Calculated properties

* β-As3V4: r2SCAN meta-GGA elastic tensor component C11 278 GPa, elastic tensor component C12 66.0 GPa, elastic tensor component C13 59.1 GPa, elastic tensor component C22 162 GPa, elastic tensor component C23 49.5 GPa, elastic tensor component C33 210 GPa
* LaAl2CmO6 in Imm2, No. 44: r2SCAN shifted to the HSE06 gap photon energy at which the direct absorption coefficient reaches 1 μm⁻¹ 5.21 eV, computed absorption onset relative to the band gap 0.36 eV, photon energy at which the direct absorption coefficient reaches 10 μm⁻¹ 5.85 eV, absorption coefficient at 589 nm from direct transitions 0.00 per μm, ideal solar cell efficiency η (thickness L = 0.5 μm, direct absorption) 0.0 %
* Cl6KNaTe in P312, No. 149: r2SCAN+rVV10 computed min. direct gap (incl. SOC) 2.96 eV
* Ge2PtTb in Immm, No. 71: r2SCAN meta-GGA atomic volume 19.3 A^3/atom [observed: volume = 19.27 Å³/atom (diffraction)]